First-principles data

formula	symmetry	case	functional	remark	calculated bandgap energy [eV]	observed
SnPbSi6	#111	in the SnGeSi6 lattice	B3PW91	doubtful: the run may have ended in a false, metastable or unconverged electronic or spin state	0.00	-
KMgHBr2	#47	in the RbMgHBr2 lattice	PW91	-	3.97	-
lead monoxide	-	2D sheet, -1.5% in-plane uniaxial strain perpendicular to the shortest lattice vector	GGA-PBEsol	-	2.65	-
SbFeO3	#160	+1.5% strain applied along the [1-100] axis	LAK	-	0.00	-
TiSSe	-	2D sheet, -2.4% in-plane uniaxial strain perpendicular to the shortest lattice vector	GGA-PBEsol	-	0.00	-
Co2PtNiSi4	Pm	-1.5% biaxial strain in the (001) plane	r²SCAN	-	0.00	-
tetragonal molybdenum digermanide	-	-	r²SCAN	-	0.00	MoGe2 (phase not stated): band gap 0 eV (metallic, no gap)
SnSi5Ge6	C2	+3% uniaxial strain along [010]	HSE06@PBE	doubtful: the step to a band edge, which was taken from another method's bands, may not hold here	0.80	-
BiSbAs2O10	P-1	-	HSE06@PBE	-	2.43	-
Zr2PtCu	P4/mmm	-	r²SCAN	-	0.00	-
Sn2SiN4	#227	-	HSEsol	-	2.76	-
AlB3N2As2	#25	-	rSCAN	-	0.57	-
MgCd2O3	#164	-2% (0001) biaxial strain	revPBE	-	0.65	-
CdBeSSe	P3m1	-	HSE06@PBE	-	1.86	-
Ga5PAs4	R3m	-	HSE03	-	1.39	Ga5PAs4 (alloy, F-43m): band gap 1.62 eV (300 K)
MgCdZnO3	#4	-	HSE06@PBE	-	2.43	-